formula, symmetry, system, functional, remark, result, measured
(100)-oriented SrAg2As2 surface, P4/nmm, d_slab = 6.6 Å, PBEsol, -, DOS near E_F (about ±0.2 eV) 0.487 states/eV per atom, -
(11-20)-oriented CaMg surface, R-3m, d_slab = 11.1 Å, PBE, -, electron work function 2.75 eV, -
MoSSe, P3m1, "neutral Se vacancy (site 4 of 4), 36-atom cell", HSE06@PBE, -, calculated largest eigenvalue gap in the neighborhood of the Fermi level 0.723 eV; calculated occupied-unoccupied gap 0.723 eV, "MoSSe (P3m1): optical gap = 1.78 eV (film, 1 layer, 0 K, photoluminescence of the neutral exciton)"
(010)-oriented InGa3P4 surface, Cm, d_slab = 3.9 Å, MACE-MPA-0 (machine-learned potential), -, surface energy per unit area 0.58 J/m², -
Si3H, -, "V_Si⁰ defect (site 2 of 3) in a sheet, supercell of 32 atoms, under hydrogen-rich conditions", vdW-DF2, doubtful: it includes the strain energy of another functional's geometry, defect formation energy 3.15 eV, -
IrNiSi2, Pmc2_1, -, PBE, -, E_f -0.60 eV atom⁻¹, -
Sn2GeZnO4, Pm, "2D sheet, 1 ML", HSE06@PBE, -, calculated smallest direct gap 3.287 eV, -
LiFe6Si3Ge, R3m, -, PBEsol, -, DOS near E_F (about ±0.4 eV) 0.716 states/eV per atom; spin polarization P close to the Fermi level -59.61 %; maximum spin magnetic moment on a single atom 1.546 μB; formation energy referenced to the R-3m phases of LiFe6Ge4 and LiFe6Si4 -0.568 meV/atom, -
Au3PS3, R3c, "neutral S-on-P antisite, 28-atom cell", PBEsol, -, "avg. 1NN radial relaxation around the defect (+ outward, − inward) 0.134 angstrom; largest host-atom relaxation distance 0.427 angstrom", -
ZrSi2N4, Cc, -, PBE, -, E_f -1.08 eV atom⁻¹, -
SnSi2Ge3, I-4m2, "neutral Ge-on-Si antisite, 30-atom cell, from the pure elements", PBEsol, -, defect formation energy -0.08 eV, -
ZnCr2S4, I4_1/amd, -, PBE, -, maximum spin magnetic moment on a single atom 2.893 μB, -
BaSrSi4, I-4m2, "(100) surface, 9.0 Å film", PBEsol, -, mean nearest-neighbor separation 2.617 angstrom; slab thickness between the outermost nuclei 7.080 angstrom; minimum nearest-neighbour distance 2.321 angstrom, -
(11-20)-oriented TaMoCN surface, P3m1, d_slab = 4.4 Å, PBEsol, -, surface energy per unit area 3.12 J/m², -
(001)-oriented rock-salt NaF surface, -, d_slab = 11.4 Å, r2SCAN, -, conduction band minimum below the vacuum level 0.53 eV, -
Mg6TeSe5, P31m, -, r²SCAN+D3(BJ), -, E_f -1.39 eV atom⁻¹, -